With r2SCAN meta-GGA, we obtain for β-TeO3 (pressurized to 2 GPa) a V/N of 11.3 Å³ per atom. In the lab, TeO3 (R-3c) at ambient pressure shows a volume of 11.35 Å³/atom (diffraction).

Calculations on rhombohedral YAl2CNO (R-3m) with DFT (PBEsol) yield a theoretical Eg of 0.26 eV.